Calculated properties

rev-vdW-DF2 gives ReSTe (space group R3m, No. 160) (under 2 GPa pressure) a density of states within about 0.2 eV of the Fermi level of 0.760 states/eV per atom and a mean Fermi velocity of 3.137 10⁵ m/s.

DFT-PBEsol gives A15 Nb3Pt (space group Pm-3n, No. 223) a density of states within about 0.2 eV of the Fermi level of 1.215 states/eV per atom.

LAK predicts that WMo6 (space group Fmmm, No. 69) has a density of states within about 0.2 eV of the Fermi level of 0.503 states/eV per atom.

WC predicts that PtNiSi (space group F-43m, No. 216) (under 2.5 GPa pressure) has a density of states within about 0.2 eV of the Fermi level of 0.588 states/eV per atom and a mean Fermi velocity of 6.840 10⁵ m/s.

DFT-r2SCAN predicts that TaTi3Si4 (space group Pmmm, No. 47) has a density of states within about 0.2 eV of the Fermi level of 0.546 states/eV per atom.

DFT (LDA) predicts that ZrMo3N4 (space group P-3m1, No. 164) (under 3 GPa pressure) has a density of states within about 0.2 eV of the Fermi level of 0.383 states/eV per atom.

DFT-PBEsol predicts that Zr2NiZnAl2 (space group C2/m, No. 12) (-3% biaxial strain in (001), no Poisson relaxation) has a density of states within about 0.2 eV of the Fermi level of 0.675 states/eV per atom, an energy relative to the unstrained cell of 29.54 meV/atom and a mean in-plane stress, positive in tension of -10.16 GPa.

DFT-r2SCAN predicts that ordered Si0.5Ge0.25Sn0.25 (space group P3m1, No. 156) has a density of states within about 0.2 eV of the Fermi level of 0.051 states/eV per atom.

DFT-PBE predicts that Si2CGe (space group Cm, No. 8) (remark: doubtful: the k-mesh, or the interpolation on it, may be too coarse) has a density of states within about 0.2 eV of the Fermi level of 0.135 states/eV per atom.

DFT-PBE gives FeCoB2 (space group I-4m2) a density of states within about 0.2 eV of the Fermi level of 0.518 states/eV per atom, a spin polarisation near the Fermi level of -46.68 % and a largest spin moment on one atom of 1.609 μB.

r2SCAN+rVV10 gives a 2D sheet of ZrTiSnTe6 a density of states within about 0.2 eV of the Fermi level of 0.321 states/eV per atom.

Measurements on unstrained Pb2FeTaO6 (alloy, R3m) find an ordered moment of 3.08 μB (for Fe, 10 K, neutron powder diffraction). DFT-r2SCAN predicts that Pb2FeTaO6 (space group P4/mmm, No. 123) (biaxially strained by +2.4% in the (001) plane) (remark: not the ground state) has a density of states within about 0.2 eV of the Fermi level of 0.039 states/eV per atom, a spin polarisation near the Fermi level of -24.08 % and a largest spin moment on one atom of 3.949 μB.

DFT-PBE gives rock-salt ZrN (space group Fm-3m, No. 225) (+3% biaxial strain in (001), no Poisson relaxation) a density of states within about 0.2 eV of the Fermi level of 0.359 states/eV per atom, a mean Fermi velocity of 9.483 10⁵ m/s, an energy relative to the unstrained cell of 38.09 meV/atom and a mean in-plane stress, positive in tension of 15.53 GPa.

DFT-PBE predicts that TaC (space group P3m1, No. 156) has a density of states within about 0.2 eV of the Fermi level of 0.731 states/eV per atom.

DFT-r2SCAN predicts that ordered Hf0.5Zr0.5N (space group P4/mmm, No. 123) (uniaxial [100] strain of -1%) has a density of states within about 0.2 eV of the Fermi level of 0.302 states/eV per atom, a mean Fermi velocity of 10.33 10⁵ m/s, an energy relative to the unstrained cell of 1.359 meV/atom and a uniaxial stress, positive in tension of -3.635 GPa.

r2SCAN+rVV10 predicts that Sn3Ge3Si4 (space group Imm2) (-0.75% uniaxial strain along [010]) (remark: doubtful) has a density of states within about 0.2 eV of the Fermi level of 0.061 states/eV per atom.

DFT-PBEsol gives NiAl2 (space group Immm, No. 71) (biaxially strained by -1.6% in the (001) plane) a density of states within about 0.2 eV of the Fermi level of 0.283 states/eV per atom, a mean Fermi velocity of 7.466 10⁵ m/s, an energy relative to the unstrained cell of 2.692 meV/atom and a mean in-plane stress, positive in tension of -1.919 GPa.

WC gives Ta2Nb2Si3Ge (space group Pm) (+1.5% biaxial strain in the (001) plane, other dimensions held) a density of states within about 0.2 eV of the Fermi level of 0.428 states/eV per atom.

DFT-PBEsol predicts that Fe3Co2Pt (space group P-3m1, No. 164) has a density of states within about 0.2 eV of the Fermi level of 1.061 states/eV per atom, a spin polarisation near the Fermi level of -72.90 % and a largest spin moment on one atom of 2.761 μB.

DFT-PBE gives S-MgCuAl2 (+0.75% shear, axes [100] and [010]) a density of states within about 0.2 eV of the Fermi level of 0.275 states/eV per atom, an energy relative to the unstrained cell of 0.107 meV/atom and a shear stress of 0.262 GPa.

SCAN gives SnSi4Ge5 (space group R3m) (-2.25% biaxial strain in the (0001) plane) a density of states within about 0.2 eV of the Fermi level of 0.085 states/eV per atom.

DFT-PBE predicts that TaNbN (space group Cm) (+1.6% biaxial strain in the (001) plane) has a density of states within about 0.2 eV of the Fermi level of 0.398 states/eV per atom, an energy relative to the unstrained cell of 9.125 meV/atom and a mean in-plane stress, positive in tension of 6.751 GPa.

DFT-r2SCAN gives TaGe (space group P63/mmc, No. 194) a density of states within about 0.2 eV of the Fermi level of 0.783 states/eV per atom and a mean Fermi velocity of 4.409 10⁵ m/s.

optB88-vdW gives ZrPtSe4 (space group P2/m) (at 8 GPa) (remark: doubtful) a density of states within about 0.2 eV of the Fermi level of 0.150 states/eV per atom.

DFT-PBEsol gives AsTe (space group Fm-3m, No. 225) (uniaxial [111] strain of +0.8%) (remark: doubtful) a density of states within about 0.2 eV of the Fermi level of 0.537 states/eV per atom and a mean Fermi velocity of 14.80 10⁵ m/s.

PBE+D3(BJ) predicts that HfSTe (space group P63mc, No. 186) (remark: doubtful) has a density of states within about 0.2 eV of the Fermi level of 0.279 states/eV per atom.

DFT-PBE gives TaWCo6 (space group P4/mmm, No. 123) (biaxially strained by -1.2% in the (001) plane) a density of states within about 0.2 eV of the Fermi level of 0.888 states/eV per atom.

DFT-PBEsol predicts that HfTa2Ge6 (space group C222) (-3% biaxial strain in the (100) plane) has a density of states within about 0.2 eV of the Fermi level of 0.248 states/eV per atom, an energy relative to the unstrained cell of 40.31 meV/atom and a mean in-plane stress, positive in tension of -13.85 GPa.

DFT-PBEsol gives HfVSe4 (space group Cmmm) a density of states within about 0.2 eV of the Fermi level of 0.652 states/eV per atom, a spin polarisation near the Fermi level of 82.38 % and a largest spin moment on one atom of 1.290 μB.

DFT (LDA) predicts that VGeSi (space group F222, No. 22) (biaxially strained by +2.4% in the (010) plane) has a density of states within about 0.2 eV of the Fermi level of 0.678 states/eV per atom, an energy relative to the unstrained cell of 19.49 meV/atom and a mean in-plane stress, positive in tension of 9.323 GPa.

DFT-PBEsol predicts that TaW2Mo2 (space group C2/m) (+0.8% biaxial strain in the (001) plane) has a density of states within about 0.2 eV of the Fermi level of 0.438 states/eV per atom, an energy relative to the unstrained cell of 2.723 meV/atom and a mean in-plane stress, positive in tension of 3.500 GPa.

DFT-PBE gives ordered Ba0.5Sr0.5TiSe3 (space group P4/mmm, No. 123) (under 8 GPa pressure) (remark: doubtful) a density of states within about 0.2 eV of the Fermi level of 0.293 states/eV per atom.